MS1 run on delafossite CuLaO₂ (R3̄m, rhombohedral), uniaxially strained by +1% along [112̄0] finished: average volume per atom = 18 Å³/atom; vs expt.: unstrained CuLaO2 (R-3m): volume = 18.10 Å³/atom (diffraction)
rMS-RPBEl run on AgCuO2 (Pmmm) finished: average volume per atom = 13 Å³/atom; vs expt.: AgCuO2 (R-3m): volume = 12.39 Å³/atom (diffraction)
r2SCAN+D3(BJ)-ATM+SOC run on monoclinic Ta-Ti-Mo compound TaTiMo₂ (C2/m, monoclinic) finished: average volume per atom = 16 Å³/atom
r2SCAN+rVV10 run on tetragonal zirconium arsenide (Zr₂As) (I4/mmm, tetragonal), 16 GPa finished: average volume per atom = 18 Å³/atom
rVV10 run on trigonal strontium cadmium iodide (Sr₂CdI₆) (P3̄1m, trigonal), 3 GPa finished: average volume per atom = 37 Å³/atom
DFT-PBEsol run on alpha-Ge₃N₄, uniaxially strained by +2.4% along [112̄0] finished: average volume per atom = 13 Å³/atom
DFT (LDA) run on tetragonal Y-Mg-Pd compound YMgPd₆ (P4/mmm, tetragonal) finished: average volume per atom = 15 Å³/atom
hybrid DFT (HSE06) run on orthorhombic lanthanum yttrium gallium germanide (LaYGaGe) (Amm2, orthorhombic) finished: average volume per atom = 25 Å³/atom
DFT-PBEsol run on cubic La-Au compound LaAu₅ (F4̄3m, cubic) finished: average volume per atom = 20 Å³/atom
hybrid DFT (HSE06) run on tetragonal lanthanum yttrium vanadium oxide (LaYV₂O₈) (I4̄m2, tetragonal) finished: average volume per atom = 14 Å³/atom
hybrid DFT (HSE06) run on hexagonal francium yttrium oxide (FrYO₂) (P6₃/mmc, hexagonal) finished: average volume per atom = 19 Å³/atom
DFT-PBEsol run on tetragonal Al₂BGaN₄ (I4̄, tetragonal), 3 GPa finished: average volume per atom = 9 Å³/atom
DFT-PBEsol run on tetragonal Ge₂HfO₄ (P4₂/mbc, tetragonal) finished: average volume per atom = 16 Å³/atom
DFT (r2SCAN) run on BaPt4Cd (F-43m), -2% biaxial strain in the (001) plane finished: average volume per atom = 19 Å³/atom
r2SCAN+rVV10 run on MgNi2Al (P4/mmm), +1.5% uniaxial strain along [110] finished: average volume per atom = 13 Å³/atom
rVV10 run on monoclinic C₂CoN₂S₂ (C2/m, monoclinic), 2 GPa (remark: doubtful) finished: average volume per atom = 14 Å³/atom; vs expt.: C2CoN2S2 (C2/m) at ambient pressure: volume = 16.72 Å³/atom (300 K, diffraction)
PET-MAD-S 1.6 (machine-learned potential) run on MgZn2Se3 (P3m1) finished: average volume per atom = 24 Å³/atom
hybrid DFT (HSE06) run on cubic lead selenide (PbSe₂) (Fd3̄m, cubic) finished: average volume per atom = 30 Å³/atom
r2SCANh run on In2GaP2As (C2) finished: average volume per atom = 24 Å³/atom
DFT (r2SCAN) run on Cd2InN (P63/mmc) finished: average volume per atom = 19 Å³/atom
DFT-PBEsol run on Pt (P63/mmc) finished: average volume per atom = 15 Å³/atom; vs expt.: Pt (Fm-3m): volume = 15.09 Å³/atom (diffraction)
vdW-DF3-opt2 run on tetragonal Sr-Mg-In compound SrMg₆In₂ (P4/mmm, tetragonal) finished: average volume per atom = 26 Å³/atom
r2SCAN+D4 run on orthorhombic barium strontium mercury antimonide (BaSrHgSb₂) (Cmc2₁, orthorhombic) finished: average volume per atom = 35 Å³/atom
DFT (r2SCAN) run on orthorhombic manganese gallium silicide (Mn₂GaSi) (Cmmm, orthorhombic) (remark: doubtful) finished: average volume per atom = 13 Å³/atom